| Formula | Symmetry | Case | Functional | Remark | Result | experimental value |
|---|---|---|---|---|---|---|
| FeTa2O6 | P-1 | - | r2SCAN+U+rVV10 | the magnetic order is undecided | maximum local magnetic moment 3.45 Bohr magnetons; spontaneous magnetization 0.42 T; energy of the lowest non-ferromagnetic order relative to the ferromagnetic state 0.0 meV per magnetic atom | FeTa2O6 (P42/mnm): ordered moment = 4.08 μB (for Fe) |
| GaAuGeO₅ | P1̄, #2 | - | r²SCAN | - | mass per unit volume 7.30 g/cm3; cohesive energy 4.34 eV atom⁻¹ | - |
| MoCoNi₂O₆ | P1̄, #2 | - | r2SCAN+U | - | formation energy from the elements -1.5 eV atom⁻¹ | - |
| Au2Bi | Fd-3m | - | r²SCAN | - | V/N 22 Å^3/atom | volume = 20.87 Å³/atom (diffraction) |
| orthorhombic palladium monogermanide | - | NSP calculation | r²SCAN | - | V/N 16 Å^3/atom | PdGe (Pnma): volume = 15.75 Å³/atom (diffraction) |
| Zr7B3 | R-3m | - | r²SCAN | - | mass per unit volume 5.80 g/cm3; energy relative to competing phases 181 meV atom⁻¹; cohesive energy 6.14 eV atom⁻¹; D(E_F) 0.86 per eV per atom | - |
| TcW₆Si₂ | I4/mmm, #139 | - | r²SCAN | - | mass per unit volume 15.55 g/cm3; energy relative to competing phases 114 meV atom⁻¹; cohesive energy 7.12 eV atom⁻¹; D(E_F) 0.43 per eV per atom | - |
| Os₅Ru₄Ti₇Sb₄ | R3m, #160 | - | r²SCAN | - | formation energy from the elements -0.6 eV atom⁻¹ | - |